Calculated properties

We ran r²SCAN+rVV10 on La3GeC (space group Pm-3m) and found that its calculated band gap is 0.00 eV. When the (011̄1) face of Bi₂Au₅Sb₄ (space group #164) is calculated with r²SCAN+D4, the work function is 4.50 eV. We ran DFT (r2SCAN) on WScBaKO₆ (space group #156) and found that its volume is 13.9 Å³/atom. We ran r²SCAN+DMFT at 1200 K with a fixed double counting on Tc₂V₂Ti (space group #166) (double counting: fixed, kelvin: 1200) and found that its magnetic ions' share of the states at the poorer edge of the gap by DMFT, taken as 0 if there is no gap or a wide band sets it is 0.00 %. When Sc₂HgSe₂S₂ (space group #164) is calculated with r²SCAN+rVV10, the volume is 25.2 Å³/atom. We ran DFT (r2SCAN) on Zn₁₉Rh₁₆V₄Ge (space group #6) and found that its density is 9.80 g/cm³, its energy above competing phases is 49 meV/atom, its cohesive energy is 3.87 eV/atom and its states at Fermi level is 0.33 per eV per atom. We ran DFT (r2SCAN) on MoHf₄MgN₆ (space group #12) and found that its bulk modulus is 263 GPa. We ran DFT (r2SCAN) on W₂Ti₃Si₃C (space group #193) and found that its energy of formation is -0.68 eV/atom. Experiment gives K2Si4O9 (amorphous) a density of 2.387 g/cm³. When potassium tetrasilicate (space group #113) is calculated with r²SCAN+rVV10, the density is 2.20 g/cm³, the energy above competing phases is 90 meV/atom and the cohesive energy is 5.94 eV/atom. We ran HSE06+D3 on In₇Bi₄TlS₁₈ (space group #6) and found that its calculated least direct gap is 2.28 eV and its energy above competing phases is 26 meV/atom. We ran DFT (r2SCAN) on the (0001) face of CuIr₂B (space group #194) and found that its surface energy is 1.90 J/m2. When SrPr2Sc2O7 (space group P21) is calculated with hybrid DFT (HSE06) (remark: 4f levels left out), the calculated least direct gap is 5.64 eV. When Mo9S26 (space group Cm) is calculated with r²SCAN+rVV10, the volume is 23.2 Å³/atom. We ran DFT (r2SCAN) on Sn₂CoFe (space group #10) and found that its net moment is 0.00 μB/atom. When the (110) face of Ni₃MgN (space group #221) (nonmagnetic calculation) is calculated with DFT (r2SCAN), the surface energy is 1.87 J/m2. When the (111̄) face of Cu₁₂Bi₁₂EuSr₁₁S₃₆ (space group #6) is calculated with DFT (r2SCAN) (remark: perhaps lowered by a distortion), the surface energy is 0.48 J/m2. When Rh₃FeBaAs₃ (space group #67) is calculated with DFT (r2SCAN), the volume is 19.0 Å³/atom. We ran DFT (r2SCAN) on Rh₄Fe₃Li (space group #229) and found that its bulk modulus is 194 GPa. We ran r²SCAN+U on TaCrMn₂O₆ (space group #155) and found that its largest atomic moment is 4.10 μB, its magnetisation is 0.00 T and its lead of parallel spins over the best other order is -43.5 meV per magnetic atom. We ran RPA, on RPBE's structures on the (010) face of ZnRhLa₂ (space group #11) and found that its adsorption energy of CO in the RPA is -1.28 eV. We ran DFT (r2SCAN) on PbPd₂Sm (space group #194) (remark: 4f levels left out) and found that its calculated band gap is 0.00 eV. As measured, InTe (I4/mcm) has a band gap of 0.22 eV (polycrystal, optical absorption). We ran hybrid DFT (HSE06) on indium(II) telluride (space group #166) and found that its calculated least direct gap is 0.96 eV and its calculated band gap with spin-orbit coupling is 0.84 eV. We ran DFT (r2SCAN) on Pt₂₉Mn₁₁ (space group #166) and found that its density is 17.37 g/cm³, its energy above competing phases is 55 meV/atom, its cohesive energy is 5.49 eV/atom and its states at Fermi level is 0.68 per eV per atom. When the (100) face of Ni₂₁Ta₂B₆ (space group #225) (nonmagnetic calculation) is calculated with DFT (r2SCAN), the surface energy is 2.77 J/m2. When the (110) surface of Pr3Cu3Sb4 (space group I-43d) is calculated with DFT (r2SCAN) (remark: on (110), nearest to Cu and Sb), the energy of CH4's fragments side by side in r2SCAN is 0.20 eV. When Na₂Th₈C₅N₁₈ (space group #166) is calculated with DFT (r2SCAN), the energy above competing phases is 5 meV/atom. When PdPtSi (space group I-4m2) is calculated with DFT (r2SCAN), the shear modulus is 50 GPa and the Young's modulus is 140 GPa. When Ca2AgTaO6 (space group P21/m) is calculated with DFT (r2SCAN), the volume is 12.9 Å³/atom. We ran DFT (r2SCAN) on a neutral Cu vacancy in MoTiCu₄Cs₂Te₄Se₄ (space group #5) and found that its change of the net moment by a vacancy is 0.00 μB. When MgSi₄C₄O (space group #156) is calculated with r²SCAN+rVV10, the bulk modulus is 212 GPa. We ran hybrid DFT (HSE06) on Mg₂Lu₂O₅ (space group #63) and found that its calculated band gap is 5.62 eV. Experiment gives ZrTiO4 (columbite-type (alpha-PbO2), disordered cations, Pbcn) a bulk modulus of 144 GPa (ceramic, 300 K, high-pressure x-ray diffraction). When ZrTiO4 (space group C2/c) is calculated with DFT (r2SCAN), the bulk modulus is 224 GPa.